Computed values

Crystal; Symmetry; System; Theory; Remark; Theoretical band gap [eV]; measured
Co1 Ru3 Si8; Pm-3m; -; revPBE; -; 0.00; -
BCT-zinc(II) oxide; -; -; WC; -; 0.94; ZnO (phase not stated): band gap = 3.37 eV (bulk literature value)
Ge1 Se2 Sn1; Pmn2_1; +1.6% (010) biaxial strain, out-of-plane dimension fixed; SCAN; -; 0.78; -
In1 N3 Sc2; I4/mmm; -; WC; -; 0.53; -
SnWO5; Pmc21; -; GGA-PBE; -; 2.03; -
ZrSSe; P3m1; -; GW (G₀W₀@PBEsol); -; 1.09; ZrSSe (alloy, P-3m1): band gap = 1.32 eV (optical absorption)
N2 Nb1 S1 Y1; P-6m2; +1% [0001] uniaxial strain; rSCAN; -; 0.37; -
Al3 C6 Zr4; P6_3/mmc; under an applied pressure of 10 GPa; GGA-PBEsol; -; 0.00; -
hafnium dioxide; P4_2/nmc; -2% [001] uniaxial strain; GW (G₀W₀@PBE); -; 6.10; unstrained HfO2 (phase not stated): band gap = 5.65 eV (indirect)
Hf2Zr2VN5; R-3m; -; rSCAN; -; 0.00; -
Al1 B1 N1 P1; P-6m2; -; HSE06@PBE; -; 1.26; -
Al1 N2 Sc1; R-3m; -; GGA-PBEsol; -; 0.63; -
simple cubic arsenic; -; -; r2SCAN+D3(BJ); -; 0.00; As (amorphous): band gap = 1.18 eV (300 K)
FeS; -; sheet; LDA; -; 0.00; -
calcite-type aluminum orthoborate; -; +3% (0001) biaxial strain, out-of-plane dimension fixed; HSE06@PBE; -; 7.61; -
selenium disulfide; C2; -1% biaxial strain parallel to (010); r2SCAN+rVV10; -; 1.78; -
beta-quartz silicon dioxide; -; +3% biaxial strain parallel to (0001); HSE06@PBE; -; 7.32; unstrained SiO2 (phase not stated): band gap = 9.0 eV (300 K)
SnO; -; sheet, +4.8% uniaxial strain along a shortest lattice vector, other dimensions held; HSEsol; -; 3.57; -
Al1 Ga1 In1 O6 Sc1; R3; +1.5% [0001] uniaxial strain; SCAN; -; 3.92; -
Ba2 O6 Sn1 Zr1; Fm-3m; -0.75% [111] uniaxial strain; RPBE; -; 3.78; unstrained BaZr0.5Sn0.5O3 (alloy, Pm-3m): band gap = 4.2 eV (UV-vis diffuse reflectance at room temperature)
rock-salt lead sulphide; -; -; GW (G₀W₀@PBE); -; 0.78; band gap = 0.41 eV (powder, diffuse reflectance)
monoclinic indium germanate; -; +3% biaxial strain parallel to (001); PBE+D3(BJ); -; 1.80; unstrained In2Ge2O7 (C2/m): band gap = 4.43 eV
SiSe2; Ibam; +0.75% biaxial strain in the (100) plane; HSE06@PBE; -; 2.39; unstrained SiSe2 (phase not stated): band gap = 2.4 eV
gallia; P3_121; -; HSE06@PBE; -; 3.45; Ga2O3 (C2/m): band gap = 4.9 eV (direct)
Cr2 Mo1 Sn6; C222; -; LDA; -; 0.00; -
Nb1 Si4 Ta1; P2; -; r²SCAN; -; 0.00; -
bismuth antimonide; P2/c; -; mBJ; -; 0.00; -
Hg3 Pb2 S8 Zn3; P3m1; -; PW91; doubtful: the gap is so narrow that the bands may be crossed or inverted; 0.10; -
rock-salt lithium chloride; Fm-3m; -; GGA-PBE; -; 6.29; band gap = 9.4 eV (NaCl structure)
B2 PtAl; -; -; PW91; -; 0.00; PtAl (cubic chiral B20 (FeSi type), P213): band gap = 0 eV (metallic, no gap)
WMoS4; -; sheet; HSE; doubtful: the k-points may have missed a band edge, or a crossing of bands; 0.27; -
BAlAs2; P3m1; -; GW (G₀W₀@PBEsol); -; 0.76; -